## Se1 Zn1 (space group P4/nmm, No. 129)
PBE+D3(BJ) results
average volume per atom: 21.6 Å³ per atom
observed: Se1 Zn1 (F-43m): volume 22.76 Å³/atom (diffraction)

## K1 O6 Sn2 Ti1 (space group Amm2, No. 38)
MACE-MPA-0 (machine-learned potential) results
average volume per atom: 20.0 Å³ per atom

## Al4As3PO16 (space group I-4)
DFT (PBEsol) results
average volume per atom: 16.3 Å³ per atom

## InGa5P3As3 (space group Pm)
GFN1-xTB (tight binding) results
average volume per atom: 23.4 Å³ per atom